Simulation summary

compound	symmetry	system	method	remark	result	measured
Co3Ru7	C2/m	-	PET-OMat-S (machine-learned potential)	-	lowest q = 0 optical phonon frequency ν_opt (minus sign if imaginary) 119.7 cm⁻¹	-
hexagonal InAlS3	No. 194	-2% biaxial strain in the (10-10) plane	PBEsol	doubtful	average ε∞ 7.645; long-wavelength index of refraction (isotropic average) 2.765	-
Pd9Ni2S	P4/mmm	-	r²SCAN	doubtful	magnetic moment per atom 0.41 Bohr magnetons per atom	-
monoclinic strontium pyroniobate	No. 12	-	PBEsol	without LO-TO splitting	ω_max(Γ) 855 cm⁻¹	Sr2Nb2O7 (Cmc21): highest zone-centre phonon 864.9 cm⁻¹ (300 K, Raman scattering)
rhombohedral Zn3InAlS6	No. 146	on the lattice of Zn3InAlSe6	PBEsol	-	electron effective mass 0.20 m0	-
orthorhombic MgZnHfO4	No. 74	-	MACE-MPA-0 (machine-learned potential)	-	bulk modulus K 142 GPa	-
orthorhombic calcium manganite	No. 63	-	PBEsol	-	theoretical density 2.961 g/cm3; mean distance to the closest neighbouring atom 1.861 Å; lattice parameter a 5.508 Å; lattice parameter b 10.94 Å; c lattice constant 5.324 Å; average of the 5 shortest interatomic distances from the Ca site 2.294 Å	-
tetragonal CdCu8	No. 139	-	r²SCAN	-	bulk modulus K 144 GPa	-
triclinic BaLi2GeSSe3	No. 1	-	LDA	doubtful: it includes the strain energy of another functional's geometry	E_f -1.28 eV per atom	-
GeO2	Fm-3m	-	PBEsol+D3(BJ)	-	near-Fermi-level density of states (DOS, window half-width ≈ 0.2 eV) 0.088 states/eV per atom	-
hexagonal HfTaAl	No. 194	-	BEEF-vdW	-	lowest q = 0 optical phonon frequency ν_opt (minus sign if imaginary) 74.47 cm⁻¹	-
monoclinic SrGeSb2O8	No. 12	-	PBEsol	-	θD from the mean sound velocity 329.3 K	-